DFT results

At the r²SCAN+rVV10 level, K2PdI2Br2 in #25 shows a cell volume per atom of 36 Å3/atom.
According to r²SCAN+U, YNiF5 in C2/c has an average Bader charge of Y of 2.42 e, an average Bader charge of Ni of 1.52 e and an average Bader charge of F of -0.79 e.
According to DFT (r2SCAN), PdGa in #198 has a density of states at the Fermi level of 0.26 per eV per atom.
According to DFT (r2SCAN), BaMg5Pt2 in #71 has a cell volume per atom of 24 Å3/atom.
At the DFT (r2SCAN) level, bismuth dioxide (BiO2) in #87 shows a σ_abs/V for a small spherical nanoparticle in water at λ = 400–700 nm of 6.0 μm²/μm³ and a σ_abs/V for a small spherical nanoparticle in water at λ = 700–1350 nm of 17 μm²/μm³.
At the DFT (r2SCAN) level, Li2UNpN4 in #119 shows a formation energy per atom of -1.3 eV/atom.
According to DFT (r2SCAN), La4ZnIn3 in #123 has a reflectivity for light of wavelength 450 nm of 58 %, a reflectivity for light of wavelength 550 nm of 64 %, a reflectivity for light of wavelength 633 nm of 57 % and a reflectivity for light of wavelength 650 nm of 57 %.
According to DFT (r2SCAN), ScPd6Sn2 in #12 has a computed band gap including spin-orbit coupling of 0.00 eV.
According to DFT (r2SCAN), La4ZrN5 in I4 has a ρλ product along the least favorable axis of 39.4 ×10⁻¹⁶ Ω m².
According to DFT (r2SCAN), α-zirconium in #194 has a zirconium 4d density of states at the Fermi energy per eV per zirconium atom of 0.68.
At the DFT (r2SCAN) level, YRhAl11 in #12 shows a formation energy per atom of -0.3 eV/atom.
At the r²SCAN shifted to the HSE06 gap level, Cs2LiIrH6 in #164 shows a zero-frequency electronic refractive index of 1.80, a high-frequency dielectric constant of 3.24, a real refractive index (589 nm) of 1.84, a long-wavelength Δn of 0.007, a birefringence at 589 nm of 0.009 and an Abbe value of 29.
At the r²SCAN+U level, SnV3O8 in #8 shows a Js of 0.24 T.
According to DFT (r2SCAN), Ba3Ga3N5 in #2 has a cell volume per atom of 17 Å3/atom. Experiment gives Ba3Ga3N5 (C2/c) a volume of 17.38 Å³/atom (293 K, diffraction).
At the DFT (r2SCAN) level, MgRuIrO6 in #163 shows an electric field gradient Vzz at Mg of 0.03 ×10²¹ V/m², an electric field gradient Vzz at Ru of 4.88 ×10²¹ V/m², a ηQ(Ru) of 0.00, an absolute value of the nuclear quadrupole coupling constant of ruthenium of 54.2 MHz, a highest ν_NQR(Ru) of 16.3 MHz and an electric field gradient Vzz at O of 8.48 ×10²¹ V/m².
At the r²SCAN+U shifted to the HSE06 gap level, CrTcF6 in #12 shows a refractive index nc at 589 nm of 2.17, a RI at 589 nm (along b) of 2.25 and a refractive index at 589 nm normal to the bc plane of 2.94.